Simulation summary

According to TPSS, a N_O center (next to 2 Ru) in Sr2TiRuO6 (P4/mmm) (site fraction 1/24) (remark: doubtful: it includes the strain energy of another functional's geometry) has a substitution energy of 2.30 eV.

According to PBE, the (001) surface of RuNiGeSi (P21) (4.8 Å film) has a surface energy of 1.51 J/m².

At the PBE level, the (010) surface of Al4P2AsSb (Cm) (6.1 Å film) shows an ionization potential of 5.27 eV.

According to r2SCAN, a Ba_Sr center in ordered SrIn0.5Al3.5 (C222) (16.7% Ba substitution) has a lattice constant a of 6.422 Å, a lattice constant b of 11.28 Å, a lattice constant c of 6.405 Å, a mean distance from the doped site to its 16 nearest neighbours of 3.553 Å and a change in volume per atom of 0.768 %.

According to PBEsol, Ga (Cmce) has a lattice constant a of 4.547 Å, a lattice constant b of 7.632 Å, a lattice constant c of 4.476 Å, a density of 5.962 g/cm³, a mean distance to the nearest neighbour of 2.492 Å and a shortest distance between two atoms of 2.492 Å. Experimentally, Ga (Cmce) has a = 4.511, b = 7.645, c = 4.517 Å (diffraction, on the paper's own axes) and a density of 5.904 g/cm³ (orthorhombic).

At the SevenNet-0 (machine-learned potential) level, Ge2SnSiO8 (Pmmm) shows a volume of 10.1 Å³ per atom.

At the PBE level, Ta3CN2 (Amm2) shows a lattice constant a of 2.934 Å, a lattice constant b of 9.225 Å, a lattice constant c of 5.217 Å, a density of 13.71 g/cm³, a mean distance to the nearest neighbour of 2.101 Å and a shortest distance between two atoms of 2.048 Å.

According to PBEsol, MgGa2O4 (R3m) has a volume of 10.3 Å³ per atom.

According to SevenNet-l3i5 (machine-learned potential), ordered Hf0.75Zr0.25O2 (P2_1) has a shear modulus (Hill average) of 94.43 GPa, a Young's modulus (Hill average) of 247.0 GPa, a highest zone-centre vibration of the computed cell of 765.0 cm⁻¹, an energy of mixing from HfO2 and ZrO2 in the Pbca structure of 1.443 meV/atom, a Poisson's ratio (Hill average) of 0.308 and a longitudinal speed of sound in a polycrystal of 6.208 km/s.

According to PBE, cadmium(II) telluride (CdTe) has a lattice constant a of 6.619 Å, a density of 5.497 g/cm³, a mean distance to the nearest neighbour of 2.866 Å and a mean distance from Te to its 4 nearest neighbours of 2.866 Å. Measurements on CdTe (F-43m) find a = 6.48 Å (β, cubic) and a density of 5.86 g/cm³ (300 K).

According to PBE, La2YLuO6 (Cm) has a mean electron mass of 1.15 electron masses.

At the SevenNet-l3i5 (machine-learned potential) level, a v_Cl[0] center (site 2 of 3) in Li6Cl5Br (P2/m) (24-atom host supercell, chemical potentials taken from the elemental phases) shows a defect formation energy of 3.31 eV.

According to BLYP, a (001)-oriented rock-salt cadmium monoxide surface (14.1 Å thick) (remark: doubtful: it includes the strain energy of another functional's geometry) has a surface energy of 0.27 J/m². Measurements on CdO (Fm-3m) find a mean surface energy of 0.5 J/m² (rough surface enthalpy from heat of dissolution of powder, heat of solution calorimetry).

At the LDA level, the (010) surface of Si2N2O (Cmc21) (5.5 Å film) shows a calculated smallest direct gap of 2.760 eV.

At the r²SCAN+rVV10 level, a sheet of WMoTe4 (Pmma) (2 layers) shows an ionization potential of 4.90 eV.

At the LDA level, a sheet of SnGe3S2Se2 (Pm) (1 layer) shows a calculated band gap of 1.33 eV.